1. ZrS (P-62m): r2SCAN meta-GGA cell volume per atom 19.8 Å³ per atom [expt.: ZrS (P4/nmm): volume 19.88 Å³/atom (diffraction)]
2. CrCo (R-3m): MACE-MPA-0 (machine-learned potential) cell volume per atom 10.8 Å³ per atom
3. 2H-NbSe2, +1% [11-20] uniaxial strain: HSE06+D3(BJ) cell volume per atom 20.7 Å³ per atom [expt.: unstrained NbSe2 (P63/mmc): volume 21.44 Å³/atom (diffraction)]
4. LaAg3Al2 (P6/mmm): HSE12s cell volume per atom 20.6 Å³ per atom [expt.: volume 20.21 Å³/atom (diffraction)]
5. Sc2GeSe (P3m1): DFT (PBEsol) cell volume per atom 20.2 Å³ per atom
6. SrNiCuSi (P6_3mc), +1.6% [11-20] uniaxial strain: DFT (PBEsol) cell volume per atom 18.7 Å³ per atom
7. Al8N4AsP3 (Cm), +1.5% [010] uniaxial strain: DFT (PBEsol) cell volume per atom 14.9 Å³ per atom
8. BaZnO2 (P3_121), (10-10) plane strained biaxially by -2.4%: PET-MAD-S 1.6 (machine-learned potential) cell volume per atom 16.4 Å³ per atom [expt.: unstrained BaZnO2 (P3121): volume 16.84 Å³/atom (diffraction)]
9. Si4GeSn3 (P3m1), (0001) plane strained biaxially by +0.8%: r2SCAN meta-GGA cell volume per atom 26.0 Å³ per atom
10. LaCu3O4 (Pm-3n), under 4 GPa pressure: r²SCAN+D3(BJ)-ATM cell volume per atom 11.5 Å³ per atom
11. In2AlNSb2 (F222): PET-OMAD-S (machine-learned potential) cell volume per atom 21.3 Å³ per atom
12. Al3B3N3P2As (P1): r2SCAN meta-GGA cell volume per atom 11.9 Å³ per atom
13. HgSnS (P3m1): DFT (PBEsol) (remark: doubtful: it relaxed to a cell whose proportions differ from the given one's by over 8%) cell volume per atom 24.8 Å³ per atom
14. Sc2MnPt9 (I4/mmm), I4/mmm chemical order, 56% hetero-pairs: PET-OMat-S (machine-learned potential) cell volume per atom 15.7 Å³ per atom
15. Al2SeSCl2 (Pm), +2.4% [010] uniaxial strain: PET-OMAD-S+D3(BJ) (machine-learned potential) cell volume per atom 23.5 Å³ per atom
16. Y2Cu4As5 (I4/mmm): HSE06 hybrid DFT cell volume per atom 17.8 Å³ per atom
17. HfSnS2Te2 (P-3m1), (0001) plane strained biaxially by -1%: r²SCAN+D3(BJ) cell volume per atom 26.0 Å³ per atom
18. SrCuSi (P6_3/mmc): r2SCAN meta-GGA cell volume per atom 22.6 Å³ per atom
19. MAX-phase V2GaC, (0001) plane strained biaxially by +1%: DFT (PBEsol) cell volume per atom 11.7 Å³ per atom
20. Ti3Mo2Cu (P4/mmm): PET-OMat-S (machine-learned potential) cell volume per atom 15.5 Å³ per atom
21. TaTiVSnS8 (P2/m): rev-vdW-DF2 cell volume per atom 19.9 Å³ per atom
22. SnGeC4 (Cm): DFT (PBEsol) cell volume per atom 11.9 Å³ per atom
23. Zr2Pt2Se5Te3 (Pm), +0.8% [100] uniaxial strain: r²SCAN+rVV10 cell volume per atom 25.3 Å³ per atom
24. PbCd2HgSe4 (Ama2): PET-OMat-S (machine-learned potential) cell volume per atom 32.7 Å³ per atom